Computed values

MgCdZnSe3 (P3m1) / PBEsol+D3(BJ) / volume per atom 25 Å³/atom
NOCl (P21/c), at 6 GPa / PET-MAD-S 1.6+D3(BJ) (machine-learned potential) / volume per atom 15 Å³/atom
In2B3P3As2 (R3m) / r2SCAN / volume per atom 18 Å³/atom
MgH4O2Br2 (C2/m) / PBEsol / volume per atom 16 Å³/atom
NbGe2 (P6222) / HSE06 / volume per atom 16 Å³/atom
PdCu2Al (P4/mmm) / vdW-DF3-opt1 / volume per atom 13 Å³/atom
Cu3Au-type NbIr3, +0.75% equibiaxial strain in (001) / SevenNet-l3i5 (machine-learned potential) / volume per atom 15 Å³/atom; vs measured: unstrained NbIr3 (Pm-3m): volume 14.72 Å³/atom (diffraction)
Sc3In2GaN6 (P2/m) / r2SCAN / volume per atom 12 Å³/atom
YSCl (Pmmn) / MACE-MPA-0+D3(BJ) (machine-learned potential) / volume per atom 26 Å³/atom
WMo2STe3Se2 (Cm), +1.5% equibiaxial strain in (001) / BEEF-vdW / volume per atom 25 Å³/atom
Mo2Ge3 (I4/mmm) / PET-OMat-S (machine-learned potential) / volume per atom 15 Å³/atom
Ta2WO8 (Cm), +0.75% biaxial strain in the (001) plane / PBEsol / volume per atom 14 Å³/atom
AlN (F-43m), +2% biaxial strain in the (001) plane / MEAM (force field) / volume per atom 10 Å³/atom; vs measured: unstrained AlN (P63mc): volume 10.43 Å³/atom (diffraction)
MoPt3Zn2 (P4/mmm) / r2SCAN-L / volume per atom 15 Å³/atom
Cs6OTe2 (Fm-3m) / SevenNet-l3i5 (machine-learned potential) / volume per atom 44 Å³/atom
α-Bi2O3 (P21/c), at 5 GPa / r2SCAN / volume per atom 16 Å³/atom; vs measured: Bi2O3 (P21/c) at ambient pressure: volume 16.47 Å³/atom (diffraction)
Cs3Br2I (P-3m1) / SevenNet-0 (machine-learned potential) / volume per atom 53 Å³/atom
Ba2SiGe (Amm2) / MS2 / volume per atom 32 Å³/atom
Ba2In2O5 (C2/m) / r2SCAN / volume per atom 17 Å³/atom; vs measured: Ba2In2O5 (Ima2): volume 16.97 Å³/atom (diffraction)
PbCdSnS3 (P3m1) / HSE06 / volume per atom 24 Å³/atom
Ni3RhZr8 (P422) / HSE06 / volume per atom 19 Å³/atom
W6MoSn (Pm-3) / PBEsol / volume per atom 16 Å³/atom
Heusler ScCu2In (Fm-3m), +2% equibiaxial strain in (001) / LDA / volume per atom 15 Å³/atom; vs measured: unstrained ScCu2In (Fm-3m): volume 16.09 Å³/atom (diffraction)
strontium tetrasulfide (P2/m) / MACE-MPA-0 (machine-learned potential) (remark: doubtful) / volume per atom 26 Å³/atom
rubidium auride (Fm-3m) / PET-OMAD-S (machine-learned potential) / volume per atom 40 Å³/atom; vs measured: RbAu (Pm-3m): volume 34.41 Å³/atom (293 K, diffraction)
Cs4AuCuAs2 (C2/m), pressurized to 4 GPa / PBEsol / volume per atom 29 Å³/atom
Cu2AlBSe4 (I-4) / HSEsol / volume per atom 19 Å³/atom
Ba4Zn2Sb3P (Cm) / r2SCAN / volume per atom 34 Å³/atom
RbLiCd3O4 (Cm), uniaxial [010] strain of +1% / PBEsol / volume per atom 15 Å³/atom
KHTe (P1) / HISS (remark: doubtful) / volume per atom 30 Å³/atom
Pt3Te2Se4 (Cm) / BEEF-vdW / volume per atom 24 Å³/atom
CaCu2In (Pmma) / HSE06 / volume per atom 20 Å³/atom